Calculated properties

Experiment gives Mn3N2 (I4/mmm) an ordered moment of 3.4 μB (for Mn, 11 K, neutron powder diffraction). Within DFT-r2SCAN, eta-Mn3N2 [I4/mmm] is found to have a largest atomic moment of 3.39 μB, a magnetisation of 0.00 T, a size of the spin polarisation at Fermi level of 0.00 % and a lead of parallel spins over the best other order of -263.3 meV per magnetic atom.
Within DFT-r2SCAN, In2W2O5 [P21/c] (remark: the magnetic order is undecided) is found to have a largest atomic moment of 0.08 μB, a magnetisation of 0.01 T and a size of the spin polarisation at Fermi level of 18 %.
Within r2SCAN+U, tetragonal rutile VO2 is found to have a largest atomic moment of 0.85 μB and a magnetisation of 0.40 T.
Cu2RuO4 [Imm2] was studied in DFT-r2SCAN, where its largest atomic moment equals 0.57 μB, its magnetisation equals 0.14 T and its size of the spin polarisation at Fermi level equals 55 %.
Within DFT-r2SCAN, BaHf5Sn3 [P4/mmm] (remark: the magnetic order is undecided) is found to have a largest atomic moment of 0.06 μB, a magnetisation of 0.03 T, a size of the spin polarisation at Fermi level of 23 % and a lead of parallel spins over the best other order of 3 meV per magnetic atom.
Within DFT-r2SCAN, GaMoO2 [P21/m] is found to have a largest atomic moment of 0.51 μB, a magnetisation of 0.00 T, a size of the spin polarisation at Fermi level of 0.00 % and a lead of parallel spins over the best other order of -47 meV per magnetic atom.
Within r2SCAN+U, Sr2Cu3O5 [Immm] is found to have a largest atomic moment of 0.62 μB and a magnetisation of 0.00 T.
Within DFT-r2SCAN, Mn2MoIn [Fm-3m] is found to have a largest atomic moment of 3.66 μB, a magnetisation of 1.01 T and a size of the spin polarisation at Fermi level of 40 %.